Task: estimate the r²SCAN+D4 result for Ti₂ZrS₆ (C2/m, No. 12).
Answer: volume per atom 20.7 A^3/atom

Q: What does r2SCAN give for Tl₂YNa (Fm3̄m, No. 225)?
A: The volume per atom is 26.3 A^3/atom.

Task: estimate the PBE0 result for BeSrO₂ (R3̄c, No. 167).
Answer: volume per atom 13.1 A^3/atom

Q: What does HSE06+D3 give for Pb₃Sr₅TeBr₁₄ (Imm2, No. 44)?
A: The volume per atom is 29.9 A^3/atom.

Task: estimate the r2SCAN result for YbCoGa5 (P4/mmm).
Answer: volume per atom 16.5 A^3/atom
In experiments on it, the volume is 16.87 Å³/atom (298 K, diffraction).

Q: What does r2SCAN give for CuAsCl (P3̄m1, No. 164)?
A: The volume per atom is 21.4 A^3/atom.

Task: estimate the r2SCAN result for PdSr₂C₃ (P3m1, No. 156).
Answer: volume per atom 21.1 A^3/atom

Q: What does r2SCAN give for SnAuTh (P3m1, No. 156)?
A: The volume per atom is 26.0 A^3/atom.

Q: What does r²SCAN+rVV10 give for PbSrS₂ (I4₁/amd, No. 141)?
A: The volume per atom is 26.8 A^3/atom.

Q: What does HSE06+D3 give for 3R-molybdenum(IV) sulfide (R3m, No. 160)?
A: The volume per atom is 16.6 A^3/atom.
In experiments on it, the volume is 17.73 Å³/atom (diffraction).

Task: estimate the LDA result for Sc₂AsI₂ (P3̄m1, No. 164).
Answer: volume per atom 25.8 A^3/atom

Q: What does r2SCAN give for Cd₅HgMg₂Li₂ (R3̄m, No. 166)?
A: The volume per atom is 19.8 A^3/atom.

Task: estimate the HSE06 result for KRbTeSe₂ (Cm, No. 8).
Answer: volume per atom 35.5 A^3/atom

Q: What does r2SCAN give for Ti₂Li₂ON₂ (R3m, No. 160)?
A: The volume per atom is 8.9 A^3/atom.

Task: estimate the HSE06 result for Ta₂Zr₂Ca₃O₁₂ (R3, No. 146).
Answer: volume per atom 13.2 A^3/atom

Task: estimate the r2SCAN result for Zn₂Pd₂Ca (I4/mmm, No. 139).
Answer: volume per atom 18.3 A^3/atom

Task: estimate the r2SCAN result for GaZr2(PO4)3 (R-3c).
Answer: volume per atom 14.8 A^3/atom

Task: estimate the r2SCAN result for Zr₆CO₂ (P3̄1m, No. 162).
Answer: volume per atom 16.2 A^3/atom

Task: estimate the r²SCAN+rVV10 result for RhPdO₂ (R3̄m, No. 166).
Answer: volume per atom 11.9 A^3/atom

Q: What does r2SCAN give for PrZr3F15 (R3m)?
A: The volume per atom is 14.3 A^3/atom.
In the lab, PrZr3F15 (R3m) shows a volume of 14.09 Å³/atom (293 K, diffraction).

Q: What does PBEsol give for Pb₂Pd₃NiTm₂ (Pn3̄m, No. 224)?
A: The volume per atom is 18.4 A^3/atom.

Q: What does PBEsol give for Zr₂AcKO₆ (Cm, No. 8)?
A: The volume per atom is 14.0 A^3/atom.

Q: What does r²SCAN+U+rVV10 give for MnMgBr₄ (R3̄m, No. 166)?
A: The volume per atom is 26.7 A^3/atom.

Task: estimate the r2SCAN result for Pb₂Cs₂O₃ (I2₁3, No. 199).
Answer: volume per atom 27.1 A^3/atom